crystal; symmetry; system; functional; remark; result; observed
PbSnAs2; P-6m2; -; WC; -; avg. Fermi velocity vF 7.229 10⁵ m/s; -
HgInAlTe4; I-4; -; HSE06 hybrid DFT; -; theoretical bandgap energy 1.72 eV; -
rutile SnO2; -; -; DFT-LDA; -; mean atomic volume 11.7 Å³ per atom; volume = 11.92 Å³/atom (diffraction)
PbIn2ZrO6; R32; -; SevenNet-l3i5+D3(BJ) (machine-learned potential); without LO-TO splitting; top zone-centre optical mode 653 cm^-1; -
cubic SrTiO3; -; uniaxially strained by +1.5% along [111]; DFT (PBEsol); doubtful; mh* (harmonic average over directions) 1.152 m_0; -
Sr2ZrHfO6; Amm2; started as Amm2; MACE-MPA-0 (machine-learned potential); -; ΔHf -3.44 eV/atom; -
LaY2LuO6; P3m1; -; r2SCAN meta-GGA; -; mean atomic volume 14.0 Å³ per atom; -
WPt3; I4/mmm; (001) biaxial strain, ε∥ = -2.25%, ε⊥ = 0; EAM (force field); without LO-TO splitting; top zone-centre optical mode 171 cm^-1; -
Ruddlesden–Popper Ca3Mn2O7; Cmc21; uniaxially strained by +1.5% along [001]; r2SCAN meta-GGA; -; mean atomic volume 11.2 Å³ per atom; unstrained Ca3Mn2O7 (Cmc21): volume = 11.10 Å³/atom (298 K, diffraction)
GeSi5; Pm; -; GFN1-xTB (tight binding); doubtful: the gap is so narrow that the bands may be inverted; CBM effective mass 0.33 m_0; -
KBiRu2O6; Imm2; -; rSCAN; -; theoretical bandgap energy 0.00 eV; -
LaCrGe3; P63/mmc; (0001) in-plane biaxial strain of -3%; DFT-LDA; -; "near-Fermi-level density of states (DOS, window half-width ≈ 0.2 eV) 0.393 states/eV per atom; spin polarization near the Fermi level -60.73 %; maximum site-projected spin moment 1.185 μB"; unstrained LaCrGe3 (hexagonal perovskite, P63/mmc): ordered moment = 1.4 μB (for Cr, 5 K, neutron powder diffraction)